## Mg2RuInGa2 (C2/m)
HSE06 results
theoretical VBM–CBM gap: 0.0 eV

## lithium indium sulfide (LiInS2) (P3m1)
PBEsol results
theoretical VBM–CBM gap: 2.2 eV
measured: LiInS2 (Pna21): band gap = 3.57 eV (298 K)

## MgAuO2 (C2/m)
r2SCAN results
theoretical VBM–CBM gap: 0.6 eV

## In4N3As (P3m1), under uniaxial strain of -2.4% in the [0001] direction
HSE06 results
theoretical VBM–CBM gap: 0.0 eV

## SnCdTe2 (P3m1)
LDA results
theoretical VBM–CBM gap: 0.3 eV

## Sr2PN (Cm)
HISS results
remark: doubtful: it relaxed to a cell whose proportions differ from the given one's by over 8%
theoretical VBM–CBM gap: 0.0 eV

## BaSiN2 (I-42d), (110)-plane biaxial strain: +2.4%, cell clamped out of plane
RS-DDH results
theoretical VBM–CBM gap: 3.4 eV
measured: unstrained BaSiN2 (Cmce): optical gap = 4.1 eV (roughly, at an unstated temperature)

## AlBN2 (R3m), pressure: 1.5 GPa
M06-SX results
theoretical VBM–CBM gap: 4.5 eV

## CdAlSiN3 (P21), biaxial ε∥ = +3%, (100) plane
HSE06 results
theoretical VBM–CBM gap: 3.1 eV

## TiNbC (R3m)
LDA results
theoretical VBM–CBM gap: 0.0 eV

## LiZrCu4 (F-43m)
PBEsol results
theoretical VBM–CBM gap: 0.0 eV

## CsAgSeF6 (P312), in the CsKSeF6 lattice
PBEsol+D3(BJ) results
theoretical VBM–CBM gap: 3.8 eV

## Ba2MgTe2Cl2 (I4/mmm)
r²SCAN+rVV10+SOC results
theoretical VBM–CBM gap: 1.9 eV

## wurtzite CdS (P63mc), +2% uniaxial strain along [11-20]
LDA results
theoretical VBM–CBM gap: 0.8 eV
measured: unstrained CdS (P63mc): band gap = 2.58 eV (at 1.3 K)

## PtV2Si2 (P4/mbm)
HSEsol+SOC results
theoretical VBM–CBM gap: 0.0 eV

## Ta2NbRu6Pt3 (C2/m), pressure: 4 GPa
HSEsol results
theoretical VBM–CBM gap: 0.0 eV

## CdLaYAl (F-43m)
HISS results
theoretical VBM–CBM gap: 0.0 eV

## RbCsO6 (Cmmm)
vdW-DF3-opt2 results
theoretical VBM–CBM gap: 0.0 eV

## Ba3RhO6 (C2/m)
r2SCAN results
remark: not the ground state; doubtful: the gap is so narrow that the bands may be crossed or inverted
theoretical VBM–CBM gap: 0.1 eV

## Pb3HgTe4 (C2/m)
LDA results
theoretical VBM–CBM gap: 0.0 eV

## MgHg4Te5 (I-4m2)
optB88-vdW results
theoretical VBM–CBM gap: 0.0 eV

## ZrPd2Ga (Fm-3m)
TM results
theoretical VBM–CBM gap: 0.0 eV

## Cs2BaSrBi2 (P-4m2)
PBEsol results
theoretical VBM–CBM gap: 0.6 eV

## Cd3Zn3SeOTe4 (Cm)
r2SCAN results
theoretical VBM–CBM gap: 0.0 eV

## Cs2CoS2F (P-3m1), +2.25% uniaxial strain along [0001]
WC results
theoretical VBM–CBM gap: 0.8 eV

## ZrTi2Se6 (P-3m1), under uniaxial strain of -2.4% in the [1-100] direction
HSE06+D3(BJ) results
theoretical VBM–CBM gap: 0.0 eV

## monoclinic gallium sesquisulfide
HSE06 results
theoretical VBM–CBM gap: 3.0 eV
measured: band gap = 3.4 eV

## GaAlB2N4 (R3m), biaxial ε∥ = -1%, (0001) plane
r²SCAN50 results
theoretical VBM–CBM gap: 6.8 eV

## Zr3S2Se4 (R3), under uniaxial strain of -1% in the [0001] direction
DD-RSH-CAM results
theoretical VBM–CBM gap: 1.2 eV

## SrCaAu2Sb2 (Cm)
r²SCAN+SOC results
theoretical VBM–CBM gap: 0.0 eV

## CaBi2ZrO6 (R-3)
LDA results
theoretical VBM–CBM gap: 2.5 eV

## BaCu3O4 (Cmmm), under uniaxial strain of +4.5% in the [001] direction
PBEsol results
theoretical VBM–CBM gap: 0.0 eV